DFT results

RuAl2 (space group Fm-3m) by DFT (r2SCAN) → elastic constant C44 44.65 GPa, Poisson's ratio (Hill average) 0.352, longitudinal speed of sound in a polycrystal 6.132 km/s, transverse speed of sound in a polycrystal 2.929 km/s, elastic Debye temperature 385.8 K [measured: RuAl2 (orthorhombic TiSi2 type, Fddd): Debye temperature = 520 K (ceramic, from elastic constants, ultrasonic pulse echo)]
tetragonal VCr7 (space group #123) by PET-OMat-S (machine-learned potential) → elastic constant C44 83.20 GPa, Poisson's ratio (Hill average) 0.288, longitudinal speed of sound in a polycrystal 6.984 km/s, transverse speed of sound in a polycrystal 3.809 km/s, elastic Debye temperature 556.7 K
tetragonal CaFe2C2 (space group #139) by PET-OMat-S (machine-learned potential) → elastic constant C44 28.89 GPa, Poisson's ratio (Hill average) 0.253, longitudinal speed of sound in a polycrystal 6.388 km/s, transverse speed of sound in a polycrystal 3.671 km/s, elastic Debye temperature 532.6 K
trigonal TlGeP (space group #156) by PET-OMat-S (machine-learned potential) → elastic constant C44 24.13 GPa, Poisson's ratio (Hill average) 0.256, longitudinal speed of sound in a polycrystal 3.623 km/s, transverse speed of sound in a polycrystal 2.074 km/s, elastic Debye temperature 228.3 K
rhombohedral Mg2PdCu3 (space group #166) by PET-OMat-S (machine-learned potential) → elastic constant C44 33.65 GPa, Poisson's ratio (Hill average) 0.326, longitudinal speed of sound in a polycrystal 4.870 km/s, transverse speed of sound in a polycrystal 2.476 km/s, elastic Debye temperature 334.4 K
tetragonal Fe13CoIr2 (space group #123) by MACE-MPA-0 (machine-learned potential) → elastic constant C44 126.0 GPa, Poisson's ratio (Hill average) 0.309, longitudinal speed of sound in a polycrystal 5.725 km/s, transverse speed of sound in a polycrystal 3.007 km/s, elastic Debye temperature 433.5 K
cubic Sc3Ga (space group #221) by DFT-PBEsol → elastic constant C44 47.76 GPa, Poisson's ratio (Hill average) 0.253, longitudinal speed of sound in a polycrystal 5.428 km/s, transverse speed of sound in a polycrystal 3.119 km/s, elastic Debye temperature 378.9 K
trigonal CdHg3Zn4Te8 (space group #156) by DFT-PBEsol → elastic constant C44 15.40 GPa, Poisson's ratio (Hill average) 0.328, longitudinal speed of sound in a polycrystal 3.196 km/s, transverse speed of sound in a polycrystal 1.617 km/s, elastic Debye temperature 171.7 K
tetragonal Pd12NiSn3 (space group #123) by MACE-MPA-0 (machine-learned potential) → elastic constant C44 72.50 GPa, Poisson's ratio (Hill average) 0.339, longitudinal speed of sound in a polycrystal 4.454 km/s, transverse speed of sound in a polycrystal 2.198 km/s, elastic Debye temperature 291.0 K
tetragonal ScZr4TiSn4 (space group #83) by PET-OMat-S (machine-learned potential) → elastic constant C44 77.61 GPa, Poisson's ratio (Hill average) 0.259, longitudinal speed of sound in a polycrystal 5.051 km/s, transverse speed of sound in a polycrystal 2.880 km/s, elastic Debye temperature 336.9 K
In3Al3As2Sb4 (space group P3m1), on the lattice of Ga3Al3As2Sb4 by DFT-PBEsol → elastic constant C44 17.73 GPa, Poisson's ratio (Hill average) 0.370, longitudinal speed of sound in a polycrystal 4.477 km/s, transverse speed of sound in a polycrystal 2.035 km/s, elastic Debye temperature 227.7 K
rhombohedral Ta2W3Ti2 (space group #166) by EAM (force field) → elastic constant C44 77.95 GPa, Poisson's ratio (Hill average) 0.309, longitudinal speed of sound in a polycrystal 4.769 km/s, transverse speed of sound in a polycrystal 2.507 km/s, elastic Debye temperature 325.3 K
W2Hf3C5 (space group R-3m) by PET-OMat-S (machine-learned potential) → elastic constant C44 203.5 GPa, Poisson's ratio (Hill average) 0.240, longitudinal speed of sound in a polycrystal 6.055 km/s, transverse speed of sound in a polycrystal 3.541 km/s, elastic Debye temperature 515.7 K
Pt5Cu (space group P4/mmm) by PET-OMat-S (machine-learned potential) → elastic constant C44 72.93 GPa, Poisson's ratio (Hill average) 0.385, longitudinal speed of sound in a polycrystal 3.892 km/s, transverse speed of sound in a polycrystal 1.682 km/s, elastic Debye temperature 229.4 K
tetragonal HfRhPtZn (space group #119) by PET-OMat-S (machine-learned potential) → elastic constant C44 83.74 GPa, Poisson's ratio (Hill average) 0.337, longitudinal speed of sound in a polycrystal 4.385 km/s, transverse speed of sound in a polycrystal 2.176 km/s, elastic Debye temperature 289.3 K
trigonal Fe5Pd (space group #164) by EAM (force field) → elastic constant C44 37.34 GPa, Poisson's ratio (Hill average) 0.349, longitudinal speed of sound in a polycrystal 4.519 km/s, transverse speed of sound in a polycrystal 2.177 km/s, elastic Debye temperature 314.1 K